Calculated properties

Task: estimate the DFT-LDA result for CoAl in P6_3/mmc (remark: doubtful).
Answer: volume 11.5 Å³/atom

Q: What does MACE-MPA-0 (machine-learned potential) give for Cd2SSe in Cm?
A: The volume is 28.2 Å³/atom.

Q: What does MACE-MPA-0 (machine-learned potential) give for TaCu in P-6m2?
A: The volume is 15.2 Å³/atom.

Q: What does SevenNet-0 (machine-learned potential) give for YIn3N4 in Pm-3m?
A: The volume is 13.6 Å³/atom.

Q: What does PBE+U give for Cs4Mg3CoF12 in R-3m?
A: The volume is 16.5 Å³/atom.

Task: estimate the r2SCAN meta-GGA result for NbTi3O8 in P6_3mc.
Answer: volume 11.8 Å³/atom

Task: estimate the PET-OMAD-S (machine-learned potential) result for TaNb5C2N4 in C2/m ((010)-plane biaxial strain: +0.8%).
Answer: volume 10.8 Å³/atom

In experiments on CdTe (F-43m), the volume is 34.01 Å³/atom (diffraction).
Task: estimate the DFT (PBE) result for wurtzite CdTe in P63mc.
Answer: volume 36.3 Å³/atom

Q: What does DFT-LDA give for Pb2SeTe in R-3m ((0001)-plane biaxial strain: +1%)?
A: The volume is 29.7 Å³/atom.

Experiment gives C (Fd-3m) a volume of 5.67 Å³/atom (303 K, diffraction).
Q: What does r2SCAN+rVV10 give for C in Fd-3m?
A: The volume is 5.6 Å³/atom.

Q: What does SevenNet-0+D3(BJ) (machine-learned potential) give for Li2AgBr3 in C2/m?
A: The volume is 21.2 Å³/atom.

Q: What does DFT (PBE) give for RbNaH2O2 in Pm (+3% biaxial strain in the (001) plane)?
A: The volume is 18.1 Å³/atom.

In the lab, AlAs (F-43m) shows a volume of 22.67 Å³/atom (diffraction).
Q: What does DFT (PBEsol) give for zinc-blende AlAs in F-43m?
A: The volume is 23.0 Å³/atom.

Experimentally, Ta (Im-3m) has a volume of 18.01 Å³/atom (diffraction).
Task: estimate the EAM (force field) result for α-Ta.
Answer: volume 18.0 Å³/atom

Task: estimate the PBE+U result for EuDy2O4 in Pnma.
Answer: volume 14.9 Å³/atom

Q: What does DFT (PBEsol) give for Ir2PtPdSi4 in Pm?
A: The volume is 14.5 Å³/atom.

Q: What does PET-MAD-S 1.6 (machine-learned potential) give for Pd4GeSn in P-6m2 (external pressure of 7.5 GPa)?
A: The volume is 15.2 Å³/atom.

Task: estimate the DFT (PBE) result for SnSi2C3 in Cm (+1.5% biaxial strain in the (001) plane).
Answer: volume 12.7 Å³/atom

Q: What does DFT (PBEsol) give for TlAsSi2N4 in I-4 (external pressure of 4 GPa)?
A: The volume is 12.3 Å³/atom.

Task: estimate the DFT (PBEsol) result for SnWO5 in Pmc2_1.
Answer: volume 16.0 Å³/atom

Q: What does AM05 give for InGaZnO4 in R3m (+2% uniaxial strain along [11-20])?
A: The volume is 12.0 Å³/atom.

Q: What does DFT-LDA give for K2TaNbSe6 in P4/mmm?
A: The volume is 25.2 Å³/atom.

As measured, BaCl2 (Fm-3m) has a volume of 32.95 Å³/atom (diffraction).
Task: estimate the MACE-MPA-0 (machine-learned potential) result for cubic BaCl2 in Fm-3m.
Answer: volume 34.2 Å³/atom

Q: What does DFT (PBE) give for Al3Co in Pm-3m?
A: The volume is 13.7 Å³/atom.